Calculations on CeTh3O8 in R-3m, #166 with HSE06 hybrid DFT yield a calculated Eg (direct) of 3.56 eV.
With r2SCAN+rVV10, we obtain for the (001) surface of Ag2HgSnTeS3 in Cm a γ_surf of 0.37 J m⁻².
With r2SCAN+rVV10, we obtain for ordered CdSe0.5S0.5 in R-3m, #166 a rigidity modulus of 38 GPa and a Young's modulus (Y) of 98 GPa.
Calculations on ordered Ba0.5Sr0.5O in R-3m, #166 with r2SCAN meta-GGA yield a cell volume per atom of 19.2 Å³ per atom.
With r2SCAN meta-GGA, we obtain for CoGe2 (cobalt digermanide) in I4/mcm, #140 a rigidity modulus of 80 GPa and a Young's modulus (Y) of 203 GPa.
Calculations on Sr(NO3)2 (strontium dinitrate) in Pa-3, #205 with r2SCAN+rVV10 yield a cell volume per atom of 12.7 Å³ per atom. In experiments on it, the volume is 13.29 Å³/atom (173 K, diffraction).
With r2SCAN+rVV10, we obtain for GdSc22NbTe12Se24 in Pm, #6 a largest site-resolved magnetic moment of 6.96 μ_B, a Js of 0.00 T and a magnetic energy difference ΔE = E_other − EFM (lowest-energy other order) of -5 meV per magnetic atom.
With r2SCAN+rVV10, we obtain for a (01-12)-oriented surface of Ti3ON in R3c, #161 a γ_surf of 2.29 J m⁻².
Calculations on Ca9Sb2(BO3)3As in P63/mmc, #194 with HSE06 hybrid DFT yield a calculated electronic band gap Eg with SOC included of 2.67 eV.
Calculations on Sc2Ge3Br6Cl6 in P-31m, #162 with r2SCAN+rVV10 yield a rigidity modulus of 9 GPa and a Young's modulus (Y) of 23 GPa.
With r2SCAN+rVV10, we obtain for a (01-12)-oriented surface of Ca4Zn2As2Te3 in P-3m1, #164 a γ_surf of 0.62 J m⁻².
Calculations on the (20-21) surface of LaNiIn in P-62m (no spin) with r2SCAN meta-GGA yield a γ_surf of 1.00 J m⁻².
With r2SCAN meta-GGA, we obtain for Gd12V11O36 in P-1 an incompressibility of 175 GPa.
With r2SCAN meta-GGA, we obtain for a (10-10)-oriented surface of YMg3N3 in P63/mmc, #194 an ionization energy of 3.40 eV.
Calculations on GeNb2O7 in C2, #5 with r2SCAN meta-GGA yield a formation energy per atom of -2.52 eV/atom.
Calculations on zinkosite (anhydrous zinc sulfate) with HSE06 hybrid DFT yield a cell volume per atom of 11.7 Å³ per atom. As measured, it has a volume of 11.55 Å³/atom (diffraction).
With r2SCAN meta-GGA, we obtain for Nd3ZnAlO7 in P63, #173 a ρ of 6.68 g/cc and a ΔE vs. competing phases of 66 meV per atom.
With r2SCAN+rVV10, we obtain for a (01-13)-oriented surface of Sm2Mg2NiCuBi4 in P3m1, #156 a γ_surf of 0.77 J m⁻².
Calculations on MgHg2CdSe4 in I-42m with r2SCAN+rVV10 yield a net magnetization of 0.00 μ_B/atom.
With r2SCAN+rVV10, we obtain for the (111) surface of CsTl3F4 in P4/nmm a γ_surf of 0.21 J m⁻².
Calculations on Bi2Ge2O7 in C2/m, #12 with G0W0@r2SCAN (with r2SCAN's spin-orbit coupling added) yield a calculated smallest direct gap from G0W0 with spin-orbit coupling of 3.33 eV and a smallest vertical gap minus band gap by single-shot GW including spin-orbit effects of 0.00 eV.
With r2SCAN+U, we obtain for a (010)-oriented surface of Ni7V16O48 in P-1, #2 (on: anion) an anion-site hydrogen adsorption energy ΔE_ads of -2.72 eV.
With r2SCAN+rVV10, we obtain for Y2MgPo4 in Pnma, #62 a cell volume per atom of 37.0 Å³ per atom.
With HSE06 hybrid DFT, we obtain for Sr2Ca3V3O13 in P-1, #2 a calculated Eg (direct) of 3.96 eV and a calculated electronic band gap Eg with SOC included of 3.96 eV.
Calculations on CsC8 (caesium graphite) in Fddd, #70 with r2SCAN meta-GGA yield a rigidity modulus of 71 GPa and a Young's modulus (Y) of 173 GPa.
With r2SCANh, we obtain for Cu15B16HSe31S in P1 a ρ of 5.60 g/cc and a ΔE vs. competing phases of 17 meV per atom.
With r2SCAN meta-GGA, we obtain for a (332)-oriented surface of Zr3TaN2 in Cmcm, #63 a WF of 3.27 eV.
Calculations on interstitial H (H_i) in W5Mo4Re3Si24 in C2/m, #12 with r2SCAN meta-GGA yield a binding energy Eb of one inserted H atom of -1.89 eV, a relaxation volume of one H interstitial of 3.6 Å^3 and a change in total magnetization of the cell upon insertion of one H atom of 0.00 μ_B.
With r2SCAN meta-GGA, we obtain for ordered Ba0.75Sr0.25O in Pm-3m, #221 an incompressibility of 79 GPa.
Calculations on a (101)-oriented surface of ordered In0.3Al0.7Sb in C222, #21 with r2SCAN+rVV10 yield a γ_surf of 0.70 J m⁻².
Calculations on a (100)-oriented surface of WIr in Pmma, #51 with r2SCAN meta-GGA (remark: on the first side of (100), with the saddle 0.32 eV below the gas) yield an activation barrier Ea for dissociative adsorption of H2O(g) calculated with the r2SCAN functional of 0.00 eV.
With r2SCAN+rVV10, we obtain for Th2CBr in R-3m, #166 a ρ of 10.05 g/cc, an E_coh of 6.44 eV/atom and a total density of states (TDOS) at EF of 0.69 per eV per atom.